DFT results

CSiSnTi in R3m, rhombohedral was studied in vdW-DF-cx, where its electronic DOS in a window of about ±0.2 eV centered on the Fermi energy equals 0.681 states/eV per atom, its Fermi velocity averaged over the Fermi surface equals 2.399 10⁵ m/s, its spin polarization around the Fermi energy equals 11.41 % and its highest spin magnetic moment among all atomic sites equals 0.149 μ_B.
Al2Nb in I4/mmm, tetragonal (at a pressure of 9 GPa) was studied in DFT-PBEsol, where its electronic DOS in a window of about ±0.2 eV centered on the Fermi energy equals 0.667 states/eV per atom and its Fermi velocity averaged over the Fermi surface equals 4.736 10⁵ m/s.
PdPtSi in Amm2, orthorhombic ((001)-plane biaxial strain: +1.6%) was studied in LAK, where its electronic DOS in a window of about ±0.2 eV centered on the Fermi energy equals 0.208 states/eV per atom.
An isolated sheet of SSeTi was studied in DFT (LDA), where its electronic DOS in a window of about ±0.2 eV centered on the Fermi energy equals 0.275 states/eV per atom and its mean in-plane stiffness (2D Young's modulus) equals 71.34 N/m.
Within DFT-PBEsol, MnSe3Sn in R3, rhombohedral (-2% axial strain in the [0001] direction) is found to have an electronic DOS in a window of about ±0.2 eV centered on the Fermi energy of 0.407 states/eV per atom, a spin polarization around the Fermi energy of 12.68 % and a highest spin magnetic moment among all atomic sites of 3.828 μ_B.
NdAuAl4Ge2 in R-3m (+2% biaxial strain in the (10-10) plane, other dimensions held) was studied in DFT-PBE (remark: doubtful), where its electronic DOS in a window of about ±0.2 eV centered on the Fermi energy equals 0.579 states/eV per atom.
NbS2Se2W in P3m1, trigonal was studied in PBE+D3(BJ), where its electronic DOS in a window of about ±0.2 eV centered on the Fermi energy equals 0.460 states/eV per atom.
CaCo2CO in Fmmm (at 8 GPa) was studied in r2SCAN+rVV10, where its electronic DOS in a window of about ±0.2 eV centered on the Fermi energy equals 0.485 states/eV per atom.
Within DFT-r2SCAN, NiRu in R-3m, rhombohedral is found to have an electronic DOS in a window of about ±0.2 eV centered on the Fermi energy of 1.415 states/eV per atom and a Fermi velocity averaged over the Fermi surface of 3.268 10⁵ m/s.
Al2Au2Pr in P4/nmm, tetragonal ((110) in-plane biaxial strain of +1.5%, no out-of-plane cell relaxation) was studied in DFT-PBEsol (remark: doubtful: the run may have ended in a false, metastable or unconverged electronic or spin state), where its electronic DOS in a window of about ±0.2 eV centered on the Fermi energy equals 1.889 states/eV per atom, its spin polarization around the Fermi energy equals 71.58 %, its highest spin magnetic moment among all atomic sites equals 2.064 μ_B and its strain energy per atom equals 2.128 meV/atom.
Within DFT-PBE, ordered Ta0.2Nb0.8N in Cm, monoclinic is found to have an electronic DOS in a window of about ±0.2 eV centered on the Fermi energy of 0.097 states/eV per atom.
copper (Cu) in Fm-3m, cubic was studied in revPBE, where its electronic DOS in a window of about ±0.2 eV centered on the Fermi energy equals 0.308 states/eV per atom and its Fermi velocity averaged over the Fermi surface equals 10.76 10⁵ m/s.
Within DFT (LDA), Co2Pd in P-3m1, trigonal (+1.5% strain along the [0001] axis, no transverse cell relaxation) is found to have an electronic DOS in a window of about ±0.2 eV centered on the Fermi energy of 0.938 states/eV per atom, a Fermi velocity averaged over the Fermi surface of 3.552 10⁵ m/s, a spin polarization around the Fermi energy of -59.72 % and a highest spin magnetic moment among all atomic sites of 1.790 μ_B.
Within LAK, CNTaV in R3m, rhombohedral is found to have an electronic DOS in a window of about ±0.2 eV centered on the Fermi energy of 0.429 states/eV per atom and a Fermi velocity averaged over the Fermi surface of 4.589 10⁵ m/s.
Within WC, AuCuNi4Sn2 in Amm2, orthorhombic is found to have an electronic DOS in a window of about ±0.2 eV centered on the Fermi energy of 0.586 states/eV per atom.
Experiment gives Bi (R-3m) a shear modulus of 12 GPa and a Young's modulus of 31.38 GPa. Within DFT-PBE, simple cubic elemental bismuth is found to have an electronic DOS in a window of about ±0.2 eV centered on the Fermi energy of 0.578 states/eV per atom, a Fermi velocity averaged over the Fermi surface of 16.31 10⁵ m/s, a GH of 16.81 GPa, a Young's modulus (Voigt–Reuss–Hill average) of 44.93 GPa, a C11 of 118.9 GPa and a C12 of 9.29 GPa.
rhenium ditelluride (ReTe2) in P6_3/mmc, hexagonal was studied in LAK, where its electronic DOS in a window of about ±0.2 eV centered on the Fermi energy equals 0.677 states/eV per atom.
1T-titanium(IV) selenide was studied in vdW-DF-cx, where its electronic DOS in a window of about ±0.2 eV centered on the Fermi energy equals 0.283 states/eV per atom and its Fermi velocity averaged over the Fermi surface equals 3.715 10⁵ m/s.
Within DFT-PBE, HfSSe in P63mc (on the lattice of MoSSe) is found to have an electronic DOS in a window of about ±0.2 eV centered on the Fermi energy of 0.572 states/eV per atom.
An isolated sheet of STeTi (under an in-plane biaxial strain of +1%) was studied in DFT-PBE (remark: doubtful), where its electronic DOS in a window of about ±0.2 eV centered on the Fermi energy equals 0.361 states/eV per atom.
lanthanum vanadium trioxide (LaVO3) in Pm-3m, cubic was studied in AM05, where its electronic DOS in a window of about ±0.2 eV centered on the Fermi energy equals 0.542 states/eV per atom.
An isolated sheet of NbSSe (under an in-plane biaxial strain of +1.5%) was studied in GFN1-xTB (tight binding), where its electronic DOS in a window of about ±0.2 eV centered on the Fermi energy equals 1.562 states/eV per atom, its strain energy per atom equals 3.267 meV/atom and its mean in-plane stress (σxx + σyy)/2 (negative in compression) equals 1.025 N/m.
ZrVW in Imma was studied in rSCAN, where its electronic DOS in a window of about ±0.2 eV centered on the Fermi energy equals 1.169 states/eV per atom.
Measurements on ZrN (Fm-3m) find a shear modulus of 159 GPa (NaCl type), a Young's modulus of 510 GPa (fcc), a C11 of 471 GPa (295 K, neutron scattering) and a C12 of 88 GPa (295 K, neutron scattering). Within DFT-PBEsol, rock-salt zirconium mononitride is found to have an electronic DOS in a window of about ±0.2 eV centered on the Fermi energy of 0.329 states/eV per atom, a Fermi velocity averaged over the Fermi surface of 10.28 10⁵ m/s, a GH of 164.2 GPa, a Young's modulus (Voigt–Reuss–Hill average) of 409.8 GPa, a C11 of 589.2 GPa and a C12 of 111.5 GPa.